Calculated properties

According to OFR2, MoIr4Rh2Ga in P4/mmm has a DOS within ~0.4 eV of E<sub>F</sub> of 0.638 states/eV per atom and an alloy formation enthalpy from the P4/mmm parent compounds MoRh<sub>6</sub>Ga and MoIr<sub>6</sub>Ga of -15.03 meV per atom.

According to r2SCAN meta-GGA, Lu<sub>2</sub>C<sub>3</sub>N<sub>6</sub> in R32 has a Voigt–Reuss–Hill shear modulus of 27.13 GPa, a Hill-averaged Young's modulus of 73.88 GPa, a c<sub>11</sub> of 89.02 GPa, a c<sub>12</sub> of 57.20 GPa, a c<sub>13</sub> of 87.50 GPa and a c<sub>33</sub> of 309.4 GPa.

At the r2SCAN meta-GGA level, the (001) surface of Na2ThAg2Se4 in C2/m (20.8 Å film) shows a CBM depth below vacuum of 2.4 eV.

According to DFT (PBEsol), the neutral Cu<sub>i</sub> defect in lead bismuth selenide (Pb<sub>7</sub>Bi<sub>4</sub>Se<sub>13</sub>) in P-1 (48-atom simulation cell) has a computed largest E<sub>g</sub> near the Fermi energy of 0.369 eV and a computed gap between the highest occupied and lowest unoccupied levels of 0.000 eV. In the lab, undoped Pb7Bi4Se13 (monoclinic, C2/m) shows a band gap of 0.29 eV.

According to r2SCAN meta-GGA, the neutral F<sub>i</sub> defect in glaserite-type Mo<sub>2</sub>NaK<sub>3</sub>O<sub>8</sub> in P-3m1 (42-atom simulation cell) has a computed gap between the highest occupied and lowest unoccupied levels of 1.363 eV.

According to PBEsol+SOC, the Au<sub>Mg</sub> defect in magnesium cadmium sulfide (MgCdS<sub>2</sub>) in P-4m2 (site fraction 1/8) has a net spin magnetisation per cell of 0.927 μ_B, a highest spin magnetic moment among all atomic sites of 0.270 μ_B and a maximum absolute local orbital moment of 0.194 μ_B.

At the DFT (PBEsol) level, the (11-20) facet of barium magnesium zinc germanide (BaMg<sub>2</sub>Zn<sub>2</sub>Ge<sub>2</sub>) in R-3m (slab thickness = 6.7 Å) shows a DOS within ~0.2 eV of E<sub>F</sub> of 0.247 states/eV per atom.

At the PET-OMat-S (machine-learned potential) level, the Ca-Y-Zn compound CaYZn<sub>4</sub> in Immm shows a frequency of the lowest Γ-point optical mode (negative values denote imaginary frequencies) of -33.04 cm⁻¹.

According to r2SCAN meta-GGA, RaAg2SnSe4 in I222 has a mean atomic volume of 30 Å3/atom.

At the r2SCAN meta-GGA level, the (0001) facet of palladium gold bismuth antimonide (Pd<sub>3</sub>AuBi<sub>2</sub>Sb<sub>6</sub>) in R-3 (slab thickness = 11.1 Å) shows a DOS within ~0.2 eV of E<sub>F</sub> of 0.445 states/eV per atom.

At the DFT (PBEsol) level, a (001)-oriented film of Mo-Ru compound MoRu<sub>6</sub> (~12 Å thick ({210} of the parent cubic lattice), outermost Ru replaced by Fe) shows a DOS within ~0.2 eV of E<sub>F</sub> of 1.129 states/eV per atom, a spin polarization around the Fermi energy of -11.49 % and a highest spin magnetic moment among all atomic sites of 2.536 μ_B.

At the BEEF-vdW level, the (001) surface of Sr5Se4Te in I4/m (9.4 Å film) shows a CBM depth below vacuum of 2.4 eV.

According to PET-OMat-S (machine-learned potential), molybdenum nickel phosphide (MoNiP) in Pnma has a frequency of the lowest Γ-point optical mode (negative values denote imaginary frequencies) of 134.0 cm⁻¹.

According to r2SCAN meta-GGA, barium gallium silicide (Ba<sub>5</sub>GaSi<sub>2</sub>) in Fmmm has an a of 12.04 Å, a unit cell dimension b of 12.04 Å and a c lattice constant of 17.17 Å.

At the LAK level, In5Ga3P4As4 in Cm (remark: doubtful: it includes the strain energy of another functional's geometry) shows a formation energy of -0.4 eV/atom.

According to DFT (PBEsol), the (1 0 0) facet of Mg-Pd-Ga compound MgPdGa in Pnma (slab thickness = 8.7 Å) has a DOS within ~0.2 eV of E<sub>F</sub> of 0.454 states/eV per atom.

According to r2SCAN meta-GGA, Sc<sub>6</sub>TeSe in Amm2 has a mass density of 4.395 g/cc, an average nearest-neighbour interatomic distance of 2.845 Å, an a of 8.751 Å, a unit cell dimension b of 3.685 Å, a c lattice constant of 11.16 Å and a mean Se–neighbor distance (8 nearest neighbors) of 2.819 Å.

At the DFT (PBEsol) level, the (11-20) facet of magnesium cadmium zinc selenide (MgCd<sub>2</sub>ZnSe<sub>4</sub>) in P3m1 (slab thickness = 10.5 Å) shows a CBM depth below vacuum of 4.1 eV.

According to MS0, cubic titanium carbide has a mean atomic volume of 10 Å3/atom. Measurements on it find a volume of 10.13 Å³/atom (diffraction).

According to DFT-LDA, a (110)-oriented film of Ca-Zn-In compound CaZnIn<sub>4</sub> (~13 Å thick, indexed on the ordered crystal's axes) has a work function Φ of 3.5 eV.

At the DFT (PBEsol) level, the Cd<sub>In</sub> defect (site 3 of 3) in AlIn<sub>6</sub>PSb<sub>6</sub> in P1 (site fraction 1/12) shows a substitutional energy of 0.5 eV.

At the vdW-DF-cx level, the (11-20) facet of B<sub>2</sub>PSb in R3m (slab thickness = 6.9 Å) shows an ionization potential of 5.1 eV.

At the DFT (PBEsol) level, the (1 0 0) facet of Ba-Pd-Ga compound Ba<sub>3</sub>Pd<sub>2</sub>Ga<sub>2</sub> in Immm (slab thickness = 8.7 Å) shows a surface energy σ of 0.7 J/m².

According to HSE06 hybrid DFT, the Nb-Rh-Co compound Nb<sub>2</sub>RhCo in P4/mmm (remark: doubtful: it includes the strain energy of another functional's geometry) has a formation energy of -0.1 eV/atom.

At the HSE06 hybrid DFT level, Sc4BBi2 in I4/mmm shows a DOS within ~0.2 eV of E<sub>F</sub> of 0.577 states/eV per atom.

At the DFT-LDA level, AuBS<sub>2</sub> in P2<sub>1</sub> shows a hole effective mass (harmonic mean over directions) of 0.667 m0.

At the HSE06 hybrid DFT level, the (1 1 0) facet of AlGaNAs in P222<sub>1</sub> (slab thickness = 10.7 Å) shows a computed smallest valence-to-conduction band gap at the same k-point of 0.969 eV.

At the DFT (PBEsol) level, the (0 0 1) facet of hafnium titanium nitride (Hf<sub>4</sub>TiN<sub>5</sub>) in I4/m (slab thickness = 4.5 Å) shows a DOS within ~0.2 eV of E<sub>F</sub> of 0.550 states/eV per atom.

At the DFT-LDA level, the As<sub>P</sub> defect in CuAg<sub>2</sub>PS<sub>4</sub> in I-4 (site fraction 1/4) (remark: doubtful: it includes the strain energy of another functional's geometry) shows a substitutional energy of 0.9 eV.

According to r2SCAN+SOC, Pd<sub>5</sub>Y<sub>2</sub>SiGe in P4mm has a DOS within ~0.4 eV of E<sub>F</sub> of 0.341 states/eV per atom and an alloy formation enthalpy from the P4/mmm parent compounds Y<sub>2</sub>Pd<sub>5</sub>Si<sub>2</sub> and Y<sub>2</sub>Pd<sub>5</sub>Ge<sub>2</sub> of -1.645 meV per atom.

At the DFT (PBEsol) level, Li2YLuF8 in I-4 shows a mass density of 5.106 g/cc, an average nearest-neighbour interatomic distance of 1.946 Å, an a of 5.140 Å, a c lattice constant of 10.58 Å, a mean Y–neighbor distance (8 nearest neighbors) of 2.260 Å and a mean Lu–neighbor distance (8 nearest neighbors) of 2.234 Å.

According to DFT (PBEsol), the (0 0 1) facet of vanadium(III) oxyfluoride in P4<sub>1</sub>2<sub>1</sub>2 (slab thickness = 9.1 Å) has a net magnetic moment μ of 0.7 μB/atom.